DFT results

Y2CoBiAs (space group P6_3/mmc) by DFT (PBE) => volume per atom 23.2 Å3/atom
ZrTaCu2 (space group P4mm), at 2 GPa by revPBE => volume per atom 16.4 Å3/atom
Si5C3Ge2 (space group I-4m2), +3% biaxial strain in the (001) plane by SevenNet-0 (machine-learned potential) (remark: doubtful: it relaxed to a cell whose proportions differ from the given one's by over 8%) => volume per atom 14.4 Å3/atom
AuAlTe2 (space group P3m1) by DFT (PBEsol) => volume per atom 30.2 Å3/atom
ordered W0.5Mo0.5Co3 (space group P-6m2), at 2.5 GPa by DFT (PBEsol) => volume per atom 11.0 Å3/atom
RuRh3 (space group P6_3/mmc) by DFT (PBE) => volume per atom 14.0 Å3/atom
BaPbTi2O6 (space group P4/mmm) by DFT (PBEsol) => volume per atom 12.3 Å3/atom
MgZn6O7 (space group C2/m) by DFT (PBE) => volume per atom 10.1 Å3/atom
osmium sesquisilicide (space group Pbcn), +3% biaxial strain in the (001) plane by PET-MAD-S 1.6 (machine-learned potential) => volume per atom 14.7 Å3/atom [experiment: unstrained Os2Si3 (Pbcn): volume = 13.74 Å³/atom (diffraction)]
magnesium oxide (space group P4_2/mnm) by WC => volume per atom 12.7 Å3/atom [experiment: MgO (Fm-3m): volume = 9.34 Å³/atom (diffraction)]
Ni2PdIn3 (space group Cmmm) by WC => volume per atom 18.1 Å3/atom
L11 CoPt by EAM (force field) => volume per atom 12.9 Å3/atom [experiment: CoPt (P4/mmm): volume = 13.34 Å³/atom (diffraction)]
GeCrTe3 (space group R-3) by SevenNet-l3i5+D3(BJ) (machine-learned potential) => volume per atom 27.0 Å3/atom [experiment: volume = 27.36 Å³/atom (270 K, diffraction)]
ordered Hg0.5Zn0.5Te (space group P3m1), +0.5% uniaxial strain along [0001] by PET-OMat-S (machine-learned potential) => volume per atom 33.2 Å3/atom
NaAlSi (space group P4/nmm) by r2SCAN meta-GGA => volume per atom 20.7 Å3/atom [experiment: volume = 21.03 Å³/atom (diffraction)]
ordered MoSe0.25Te1.75 (space group Pm), +0.5% uniaxial strain along [100] by PBE+D3(BJ) => volume per atom 23.6 Å3/atom